Computed values

r²SCAN+rVV10 run on monoclinic Nb2SiTe4 (P2_1/c, no. 14), temperature: 300 finished: highest principal lattice thermal conductivity (LTC) at 300 K from an r2SCAN phonon BTE calculation = 18.67 W/m·K, average LTC at 300 K excluding isotope scattering, from r2SCAN Boltzmann transport calculations = 12.87 W/m·K, 4-phonon to total scattering rate ratio for heat-carrying modes (phonon BTE, r2SCAN, 300 K) = 2.3 %, phonon MFP at 50% of cumulative κL at 300 K from the Boltzmann transport equation with r2SCAN = 121.3 nm, lattice thermal conductivity along the a axis at 300 K from the Boltzmann transport equation with r2SCAN = 3.04 W/m·K, component of the lattice thermal conductivity tensor along b at 300 K (DFT-r2SCAN, BTE) = 17.27 W/m·K
r²SCAN+rVV10 run on rhombohedral ZrIBr (R3m, no. 160), temperature: 300 finished: highest principal lattice thermal conductivity (LTC) at 300 K from an r2SCAN phonon BTE calculation = 15.49 W/m·K, average LTC at 300 K excluding isotope scattering, from r2SCAN Boltzmann transport calculations = 10.85 W/m·K, 4-phonon to total scattering rate ratio for heat-carrying modes (phonon BTE, r2SCAN, 300 K) = 4.0 %, phonon MFP at 50% of cumulative κL at 300 K from the Boltzmann transport equation with r2SCAN = 72.6 nm, lattice thermal conductivity along the a axis at 300 K from the Boltzmann transport equation with r2SCAN = 15.49 W/m·K, component of the lattice thermal conductivity tensor along b at 300 K (DFT-r2SCAN, BTE) = 15.49 W/m·K
DFT (r2SCAN) run on zincblende ZnS (F-43m, no. 216), temperature: 300 finished: highest principal lattice thermal conductivity (LTC) at 300 K from an r2SCAN phonon BTE calculation = 35.99 W/m·K, average LTC at 300 K excluding isotope scattering, from r2SCAN Boltzmann transport calculations = 40.53 W/m·K, 4-phonon to total scattering rate ratio for heat-carrying modes (phonon BTE, r2SCAN, 300 K) = 18.6 %, phonon MFP at 50% of cumulative κL at 300 K from the Boltzmann transport equation with r2SCAN = 289.2 nm, lattice thermal conductivity along the a axis at 300 K from the Boltzmann transport equation with r2SCAN = 35.99 W/m·K, component of the lattice thermal conductivity tensor along b at 300 K (DFT-r2SCAN, BTE) = 35.99 W/m·K [experimental value: thermal conductivity = 0.27 W/(cm K) (cubic, 300 K)]
DFT (r2SCAN) run on tetragonal BaLa2Mn4As4O2 (I4/mmm, no. 139), temperature: 300 (remark: without scattering by spins) finished: highest principal lattice thermal conductivity (LTC) at 300 K from an r2SCAN phonon BTE calculation = 7.51 W/m·K, average LTC at 300 K excluding isotope scattering, from r2SCAN Boltzmann transport calculations = 5.89 W/m·K, lattice thermal conductivity along the a axis at 300 K from the Boltzmann transport equation with r2SCAN = 7.51 W/m·K, component of the lattice thermal conductivity tensor along b at 300 K (DFT-r2SCAN, BTE) = 7.51 W/m·K, c-axis lattice thermal conductivity at 300 K from the Boltzmann transport equation with r2SCAN = 2.62 W/m·K
DFT (r2SCAN) run on Bi2Al4O9 (Pbam), temperature: 300 finished: highest principal lattice thermal conductivity (LTC) at 300 K from an r2SCAN phonon BTE calculation = 10.07 W/m·K, average LTC at 300 K excluding isotope scattering, from r2SCAN Boltzmann transport calculations = 9.10 W/m·K, 4-phonon to total scattering rate ratio for heat-carrying modes (phonon BTE, r2SCAN, 300 K) = 5.5 %, phonon MFP at 50% of cumulative κL at 300 K from the Boltzmann transport equation with r2SCAN = 114.0 nm, lattice thermal conductivity along the a axis at 300 K from the Boltzmann transport equation with r2SCAN = 8.06 W/m·K, component of the lattice thermal conductivity tensor along b at 300 K (DFT-r2SCAN, BTE) = 9.01 W/m·K
DFT (r2SCAN) run on orthorhombic RbAl3GeSb2 (Ama2, no. 40), temperature: 300 finished: highest principal lattice thermal conductivity (LTC) at 300 K from an r2SCAN phonon BTE calculation = 0.94 W/m·K, average LTC at 300 K excluding isotope scattering, from r2SCAN Boltzmann transport calculations = 0.91 W/m·K, 4-phonon to total scattering rate ratio for heat-carrying modes (phonon BTE, r2SCAN, 300 K) = 25.5 %, phonon MFP at 50% of cumulative κL at 300 K from the Boltzmann transport equation with r2SCAN = 4.7 nm, lattice thermal conductivity along the a axis at 300 K from the Boltzmann transport equation with r2SCAN = 0.94 W/m·K, component of the lattice thermal conductivity tensor along b at 300 K (DFT-r2SCAN, BTE) = 0.90 W/m·K
r²SCAN+rVV10 run on rhombohedral CdAlBiTe (R3m, no. 160), temperature: 300 finished: highest principal lattice thermal conductivity (LTC) at 300 K from an r2SCAN phonon BTE calculation = 6.53 W/m·K, average LTC at 300 K excluding isotope scattering, from r2SCAN Boltzmann transport calculations = 6.34 W/m·K, 4-phonon to total scattering rate ratio for heat-carrying modes (phonon BTE, r2SCAN, 300 K) = 26.4 %, phonon MFP at 50% of cumulative κL at 300 K from the Boltzmann transport equation with r2SCAN = 92.0 nm, lattice thermal conductivity along the a axis at 300 K from the Boltzmann transport equation with r2SCAN = 6.53 W/m·K, component of the lattice thermal conductivity tensor along b at 300 K (DFT-r2SCAN, BTE) = 6.53 W/m·K
r²SCAN+rVV10 run on Be2TeSe (I-42d), temperature: 300 finished: highest principal lattice thermal conductivity (LTC) at 300 K from an r2SCAN phonon BTE calculation = 44.75 W/m·K, average LTC at 300 K excluding isotope scattering, from r2SCAN Boltzmann transport calculations = 70.39 W/m·K, 4-phonon to total scattering rate ratio for heat-carrying modes (phonon BTE, r2SCAN, 300 K) = 6.1 %, phonon MFP at 50% of cumulative κL at 300 K from the Boltzmann transport equation with r2SCAN = 161.5 nm, lattice thermal conductivity along the a axis at 300 K from the Boltzmann transport equation with r2SCAN = 44.20 W/m·K, component of the lattice thermal conductivity tensor along b at 300 K (DFT-r2SCAN, BTE) = 44.20 W/m·K
r²SCAN+rVV10 run on tetragonal Al2SiSe (I-42d, no. 122), temperature: 300, grain: 20 finished: highest principal lattice thermal conductivity (LTC) at 300 K from an r2SCAN phonon BTE calculation = 19.09 W/m·K, average LTC at 300 K excluding isotope scattering, from r2SCAN Boltzmann transport calculations = 19.53 W/m·K, 4-phonon to total scattering rate ratio for heat-carrying modes (phonon BTE, r2SCAN, 300 K) = 7.5 %, phonon MFP at 50% of cumulative κL at 300 K from the Boltzmann transport equation with r2SCAN = 121.1 nm, lattice thermal conductivity along the a axis at 300 K from the Boltzmann transport equation with r2SCAN = 19.09 W/m·K, component of the lattice thermal conductivity tensor along b at 300 K (DFT-r2SCAN, BTE) = 19.09 W/m·K
DFT (r2SCAN) run on trigonal ZnHfN2 (P3m1, no. 156), temperature: 300 finished: highest principal lattice thermal conductivity (LTC) at 300 K from an r2SCAN phonon BTE calculation = 9.12 W/m·K, average LTC at 300 K excluding isotope scattering, from r2SCAN Boltzmann transport calculations = 8.76 W/m·K, 4-phonon to total scattering rate ratio for heat-carrying modes (phonon BTE, r2SCAN, 300 K) = 9.3 %, phonon MFP at 50% of cumulative κL at 300 K from the Boltzmann transport equation with r2SCAN = 34.7 nm, lattice thermal conductivity along the a axis at 300 K from the Boltzmann transport equation with r2SCAN = 9.12 W/m·K, component of the lattice thermal conductivity tensor along b at 300 K (DFT-r2SCAN, BTE) = 9.12 W/m·K
DFT (r2SCAN) run on AgGaSi2As4 (I-4), temperature: 300, grain: 50 finished: highest principal lattice thermal conductivity (LTC) at 300 K from an r2SCAN phonon BTE calculation = 11.15 W/m·K, average LTC at 300 K excluding isotope scattering, from r2SCAN Boltzmann transport calculations = 10.43 W/m·K, 4-phonon to total scattering rate ratio for heat-carrying modes (phonon BTE, r2SCAN, 300 K) = 13.1 %, phonon MFP at 50% of cumulative κL at 300 K from the Boltzmann transport equation with r2SCAN = 212.0 nm, lattice thermal conductivity along the a axis at 300 K from the Boltzmann transport equation with r2SCAN = 11.15 W/m·K, component of the lattice thermal conductivity tensor along b at 300 K (DFT-r2SCAN, BTE) = 11.15 W/m·K
DFT (r2SCAN) run on Al6WO12 (R-3), temperature: 300 finished: highest principal lattice thermal conductivity (LTC) at 300 K from an r2SCAN phonon BTE calculation = 7.34 W/m·K, average LTC at 300 K excluding isotope scattering, from r2SCAN Boltzmann transport calculations = 6.57 W/m·K, 4-phonon to total scattering rate ratio for heat-carrying modes (phonon BTE, r2SCAN, 300 K) = 3.3 %, phonon MFP at 50% of cumulative κL at 300 K from the Boltzmann transport equation with r2SCAN = 27.8 nm, lattice thermal conductivity along the a axis at 300 K from the Boltzmann transport equation with r2SCAN = 6.17 W/m·K, component of the lattice thermal conductivity tensor along b at 300 K (DFT-r2SCAN, BTE) = 6.17 W/m·K
DFT (r2SCAN) run on TaBO4 (I41/amd), temperature: 300 finished: highest principal lattice thermal conductivity (LTC) at 300 K from an r2SCAN phonon BTE calculation = 52.04 W/m·K, average LTC at 300 K excluding isotope scattering, from r2SCAN Boltzmann transport calculations = 46.30 W/m·K, 4-phonon to total scattering rate ratio for heat-carrying modes (phonon BTE, r2SCAN, 300 K) = 2.2 %, phonon MFP at 50% of cumulative κL at 300 K from the Boltzmann transport equation with r2SCAN = 191.1 nm, lattice thermal conductivity along the a axis at 300 K from the Boltzmann transport equation with r2SCAN = 43.19 W/m·K, component of the lattice thermal conductivity tensor along b at 300 K (DFT-r2SCAN, BTE) = 43.19 W/m·K
DFT (r2SCAN) run on rhombohedral Cs8TlPb6BiO12 (R3, no. 146), temperature: 300 finished: highest principal lattice thermal conductivity (LTC) at 300 K from an r2SCAN phonon BTE calculation = 0.65 W/m·K, average LTC at 300 K excluding isotope scattering, from r2SCAN Boltzmann transport calculations = 0.65 W/m·K, 4-phonon to total scattering rate ratio for heat-carrying modes (phonon BTE, r2SCAN, 300 K) = 16.2 %, phonon MFP at 50% of cumulative κL at 300 K from the Boltzmann transport equation with r2SCAN = 21.9 nm, lattice thermal conductivity along the a axis at 300 K from the Boltzmann transport equation with r2SCAN = 0.64 W/m·K, component of the lattice thermal conductivity tensor along b at 300 K (DFT-r2SCAN, BTE) = 0.64 W/m·K
DFT (r2SCAN) run on orthorhombic CsRbPbSnBi2 (P2_12_12_1, no. 19), temperature: 300 finished: highest principal lattice thermal conductivity (LTC) at 300 K from an r2SCAN phonon BTE calculation = 0.16 W/m·K, average LTC at 300 K excluding isotope scattering, from r2SCAN Boltzmann transport calculations = 0.14 W/m·K, 4-phonon to total scattering rate ratio for heat-carrying modes (phonon BTE, r2SCAN, 300 K) = 19.0 %, phonon MFP at 50% of cumulative κL at 300 K from the Boltzmann transport equation with r2SCAN = 9.8 nm, lattice thermal conductivity along the a axis at 300 K from the Boltzmann transport equation with r2SCAN = 0.13 W/m·K, component of the lattice thermal conductivity tensor along b at 300 K (DFT-r2SCAN, BTE) = 0.16 W/m·K
r²SCAN+rVV10 run on trigonal CaAs2O6 (P-31m, no. 162), temperature: 300 finished: highest principal lattice thermal conductivity (LTC) at 300 K from an r2SCAN phonon BTE calculation = 23.18 W/m·K, average LTC at 300 K excluding isotope scattering, from r2SCAN Boltzmann transport calculations = 18.56 W/m·K, 4-phonon to total scattering rate ratio for heat-carrying modes (phonon BTE, r2SCAN, 300 K) = 2.9 %, phonon MFP at 50% of cumulative κL at 300 K from the Boltzmann transport equation with r2SCAN = 38.1 nm, lattice thermal conductivity along the a axis at 300 K from the Boltzmann transport equation with r2SCAN = 23.18 W/m·K, component of the lattice thermal conductivity tensor along b at 300 K (DFT-r2SCAN, BTE) = 23.18 W/m·K
DFT (r2SCAN) run on monoclinic Ag2ZnSnO4 (P2/m, no. 10), temperature: 300, grain: 50 finished: highest principal lattice thermal conductivity (LTC) at 300 K from an r2SCAN phonon BTE calculation = 16.85 W/m·K, average LTC at 300 K excluding isotope scattering, from r2SCAN Boltzmann transport calculations = 10.19 W/m·K, 4-phonon to total scattering rate ratio for heat-carrying modes (phonon BTE, r2SCAN, 300 K) = 19.2 %, phonon MFP at 50% of cumulative κL at 300 K from the Boltzmann transport equation with r2SCAN = 64.8 nm, lattice thermal conductivity along the a axis at 300 K from the Boltzmann transport equation with r2SCAN = 5.73 W/m·K, component of the lattice thermal conductivity tensor along b at 300 K (DFT-r2SCAN, BTE) = 7.64 W/m·K
DFT (r2SCAN) run on chalcopyrite BeSiN2 (I-42d), temperature: 300 finished: highest principal lattice thermal conductivity (LTC) at 300 K from an r2SCAN phonon BTE calculation = 204.77 W/m·K, average LTC at 300 K excluding isotope scattering, from r2SCAN Boltzmann transport calculations = 187.19 W/m·K, 4-phonon to total scattering rate ratio for heat-carrying modes (phonon BTE, r2SCAN, 300 K) = 2.0 %, phonon MFP at 50% of cumulative κL at 300 K from the Boltzmann transport equation with r2SCAN = 178.8 nm, lattice thermal conductivity along the a axis at 300 K from the Boltzmann transport equation with r2SCAN = 166.31 W/m·K, component of the lattice thermal conductivity tensor along b at 300 K (DFT-r2SCAN, BTE) = 166.31 W/m·K
DFT (r2SCAN) run on hexagonal VS (P6_3/mmc, no. 194), temperature: 300 (remark: without scattering by spins) finished: highest principal lattice thermal conductivity (LTC) at 300 K from an r2SCAN phonon BTE calculation = 26.62 W/m·K, average LTC at 300 K excluding isotope scattering, from r2SCAN Boltzmann transport calculations = 23.04 W/m·K, lattice thermal conductivity along the a axis at 300 K from the Boltzmann transport equation with r2SCAN = 21.10 W/m·K, component of the lattice thermal conductivity tensor along b at 300 K (DFT-r2SCAN, BTE) = 21.10 W/m·K, c-axis lattice thermal conductivity at 300 K from the Boltzmann transport equation with r2SCAN = 26.62 W/m·K
DFT (r2SCAN) run on tetragonal SnGe2O6 (P4_2/mnm, no. 136), temperature: 300 finished: highest principal lattice thermal conductivity (LTC) at 300 K from an r2SCAN phonon BTE calculation = 27.91 W/m·K, average LTC at 300 K excluding isotope scattering, from r2SCAN Boltzmann transport calculations = 25.54 W/m·K, 4-phonon to total scattering rate ratio for heat-carrying modes (phonon BTE, r2SCAN, 300 K) = 2.5 %, phonon MFP at 50% of cumulative κL at 300 K from the Boltzmann transport equation with r2SCAN = 63.6 nm, lattice thermal conductivity along the a axis at 300 K from the Boltzmann transport equation with r2SCAN = 22.70 W/m·K, component of the lattice thermal conductivity tensor along b at 300 K (DFT-r2SCAN, BTE) = 22.70 W/m·K
r²SCAN+rVV10 run on rhombohedral Bi2SeS2 (R-3m, no. 166), temperature: 300 finished: highest principal lattice thermal conductivity (LTC) at 300 K from an r2SCAN phonon BTE calculation = 3.18 W/m·K, average LTC at 300 K excluding isotope scattering, from r2SCAN Boltzmann transport calculations = 2.42 W/m·K, 4-phonon to total scattering rate ratio for heat-carrying modes (phonon BTE, r2SCAN, 300 K) = 8.8 %, phonon MFP at 50% of cumulative κL at 300 K from the Boltzmann transport equation with r2SCAN = 30.8 nm, lattice thermal conductivity along the a axis at 300 K from the Boltzmann transport equation with r2SCAN = 3.18 W/m·K, component of the lattice thermal conductivity tensor along b at 300 K (DFT-r2SCAN, BTE) = 3.18 W/m·K [experimental value: Bi2SeS2 (Pnma): thermal conductivity = 0.87 W/(m K) (polycrystal, 99% dense, 295 K, less the electrons' part, laser flash)]
r²SCAN+rVV10 run on tetragonal MgCdGe2As4 (I-4, no. 82) finished: highest principal lattice thermal conductivity (LTC) at 300 K from an r2SCAN phonon BTE calculation = 8.64 W/m·K
DFT (r2SCAN) run on tetragonal Cs2PbSi (P-42c, no. 112), temperature: 300 finished: highest principal lattice thermal conductivity (LTC) at 300 K from an r2SCAN phonon BTE calculation = 0.18 W/m·K, average LTC at 300 K excluding isotope scattering, from r2SCAN Boltzmann transport calculations = 0.17 W/m·K, 4-phonon to total scattering rate ratio for heat-carrying modes (phonon BTE, r2SCAN, 300 K) = 10.3 %, phonon MFP at 50% of cumulative κL at 300 K from the Boltzmann transport equation with r2SCAN = 18.1 nm, lattice thermal conductivity along the a axis at 300 K from the Boltzmann transport equation with r2SCAN = 0.18 W/m·K, component of the lattice thermal conductivity tensor along b at 300 K (DFT-r2SCAN, BTE) = 0.18 W/m·K
r²SCAN+rVV10 run on cubic Sn3As4 (P-43m, no. 215), temperature: 300 finished: highest principal lattice thermal conductivity (LTC) at 300 K from an r2SCAN phonon BTE calculation = 9.52 W/m·K, average LTC at 300 K excluding isotope scattering, from r2SCAN Boltzmann transport calculations = 9.89 W/m·K, 4-phonon to total scattering rate ratio for heat-carrying modes (phonon BTE, r2SCAN, 300 K) = 9.2 %, phonon MFP at 50% of cumulative κL at 300 K from the Boltzmann transport equation with r2SCAN = 63.3 nm, lattice thermal conductivity along the a axis at 300 K from the Boltzmann transport equation with r2SCAN = 9.52 W/m·K, component of the lattice thermal conductivity tensor along b at 300 K (DFT-r2SCAN, BTE) = 9.52 W/m·K